zinc-blende AlAs [F-43m] by DFT (PBEsol) → volume 23.0 Å³/atom; vs experimental value: volume = 22.67 Å³/atom (diffraction)
rock-salt CaS [Fm-3m], +0.75% biaxial strain in the (001) plane by DFT (PBEsol) (remark: doubtful) → electron effective mass m* 0.41 m_0
alpha-NaCoO2 by DFT (LDA) → volume 8.9 Å³/atom
AsAlNP [Pmm2] by DFT (r2SCAN) → volume 15.7 Å³/atom